Simulation summary

Q: What does PBE give for a two-dimensional (2D) nanosheet of W2S3Se (+1.5% biaxial strain in its plane)?
A: The theoretical direct gap Eg,dir is 1.568 eV.

Task: estimate the PBE result for cubic CuCr2Se4 (No. 227).
Answer: lattice parameter a 10.40 angstrom, density 5.713 g/cm^3 and mean nearest-neighbour (NN) spacing 2.428 angstrom
Experimentally, it has a = 10.356 Å (spinel) and a density of 5.818 g/cm³ (spinel, ceramic, X-ray density).

Task: estimate the r2SCAN result for tetragonal ScBa2BiO6 (No. 123) (+4.5% biaxial strain in the (001) plane).
Answer: theoretical Eg 0.0 eV

Task: estimate the MACE-MPA-0 (machine-learned potential) result for tetragonal ZnCuTe2 (No. 123).
Answer: incompressibility 55 GPa

Q: What does PBE give for In4P3N (P-43m)?
A: The theoretical Vickers hardness (Hv, empirical model) is 4.926 GPa, the polycrystalline longitudinal sound velocity is 4.745 km/s, the polycrystalline transverse sound velocity is 2.555 km/s and the Debye temperature derived from elastic moduli is 296.4 K.

Task: estimate the optB88-vdW result for rhombohedral PbGe4Se3Te2 (No. 160) (-1.2% biaxial strain in the (0001) plane).
Answer: hole eff. mass (directional harmonic avg.) 0.320 m0, ΔE vs. the undeformed cell 1.913 meV atom⁻¹ and direction-averaged in-plane stress σip (positive for tension) -0.910 GPa

Task: estimate the GW (G0W0@PBE) result for HfGeO4 (I-4m2).
Answer: theoretical direct gap Eg,dir 5.347 eV

Task: estimate the PBEsol result for hedenbergite (CaFeSi2O6) (+2% biaxial strain in the (100) plane, other dimensions held).
Answer: total magnetic moment per atom 0.4 μ_B/atom

Q: What does revTPSS give for orthorhombic PbSiC2 (No. 25) (at 2 GPa)?
A: The density of states within about 0.2 eV of the Fermi energy is 0.306 states/eV per atom and the Fermi velocity averaged over the Fermi surface is 8.311 10⁵ m/s.

Q: What does LDA give for cubic Ag2SnBr6 (No. 225)?
A: The frequency of the lowest Γ-point optical mode (negative values denote imaginary frequencies) is -109.2 cm-1.

Task: estimate the PBEsol result for orthorhombic Cs2CoSe2 (No. 72) (-1.6% biaxial strain in the (100) plane) (remark: not the ground state; doubtful).
Answer: ΔE vs. the undeformed cell 1.685 meV atom⁻¹

Task: estimate the r2SCAN+rVV10 result for trigonal WVSeTe3 (No. 156) (remark: doubtful).
Answer: density of states within about 0.2 eV of the Fermi energy 0.069 states/eV per atom and spin polarisation near the Fermi level -39.73 %

Q: What does PBEsol give for Sr2ZrMnO6 (P4/mmm) (remark: not the ground state)?
A: The theoretical Eg is 0.0 eV.

Q: What does PBE give for tetragonal HfZrGe2O8 (No. 115)?
A: The hole eff. mass (directional harmonic avg.) is 1.626 m0.

Q: What does HSE06@PBE give for zinc-blende ZnS (No. 216)?
A: The theoretical Eg is 3.3 eV.
In experiments on it, the band gap is 3.6 eV (sphalerite).

Task: estimate the r2SCAN+D3(BJ)-ATM result for orthorhombic KLiAu2S2 (No. 38) (+0.8% biaxial strain in the (001) plane) (remark: without LO-TO splitting).
Answer: ω_max(Γ) 337 cm-1

Task: estimate the LDA result for orthorhombic CoAgC2 (No. 38) (remark: doubtful: it includes the strain energy of another functional's geometry).
Answer: formation energy 0.8 eV atom⁻¹

Q: What does PBEsol give for CdSnAsBi (R3m) (on the lattice of CdSnSbBi) (remark: doubtful)?
A: The density of states within about 0.2 eV of the Fermi energy is 0.102 states/eV per atom.

Q: What does PBE give for NbRu2Al (Fm-3m) (at 4.5 GPa)?
A: The average volume per atom is 15 Å^3/atom.
In the lab, NbRu2Al (Fm-3m) at ambient pressure shows a volume of 14.43 Å³/atom (diffraction).

Q: What does r2SCAN give for half-Heusler NiMnSb (No. 216)?
A: The average volume per atom is 17 Å^3/atom.
Experiment gives NiMnSb (F-43m) a volume of 17.16 Å³/atom (diffraction).

Task: estimate the PBEsol result for tetragonal AlBN2 (No. 115) (+2% biaxial strain in the (110) plane, other dimensions held).
Answer: frequency of the lowest Γ-point optical mode (negative values denote imaginary frequencies) 413.3 cm-1, mean high-frequency relative permittivity 4.938 and n_avg (long-wavelength limit, mean over directions) 2.222

Task: estimate the GW (G0W0@PBE) result for cubic SrSnO3 (at 8 GPa).
Answer: theoretical Eg 3.8 eV
In the lab, SrSnO3 (orthorhombic perovskite, Pnma) at ambient pressure shows a band gap of 4.27 eV (indirect).

Task: estimate the optB88-vdW result for CaPd2P2 (I4/mmm).
Answer: density of states within about 0.2 eV of the Fermi energy 0.377 states/eV per atom

Task: estimate the GFN1-xTB (tight binding) result for GaAs.
Answer: average volume per atom 24 Å^3/atom
When it is measured, the volume is 22.59 Å³/atom (diffraction).

Task: estimate the SevenNet-0 (machine-learned potential) result for HfSnO4 (P21/c).
Answer: average volume per atom 13 Å^3/atom

Task: estimate the SevenNet-l3i5 (machine-learned potential) result for monoclinic HfZrCN (No. 8).
Answer: relative energy vs. the P2/m ordering with 25% heteroatomic pairs 2.160 meV atom⁻¹

Task: estimate the HSE06 result for tetragonal Cs2SnPbCl6 (No. 123) (+1% biaxial strain in the (001) plane).
Answer: theoretical Eg 1.8 eV

Task: estimate the PBE result for trigonal Hf2SnS6 (No. 164).
Answer: theoretical Eg 0.9 eV

Task: estimate the PBE result for rhombohedral ZrMoN2 (No. 166) (+1.5% biaxial strain in the (10-10) plane) (remark: doubtful).
Answer: ΔE vs. the undeformed cell 5.752 meV atom⁻¹

Q: What does PBEsol give for trigonal In2GaAs3 (No. 156)?
A: The incompressibility is 59 GPa.

Q: What does PBEsol give for alpha-LiGaO2 (-1.5% uniaxial strain along [0001]) (remark: without LO-TO splitting)?
A: The ω_max(Γ) is 570 cm-1.

Task: estimate the PBE result for tetragonal NaSb2NbO6 (No. 99) (remark: doubtful).
Answer: theoretical Eg 0.8 eV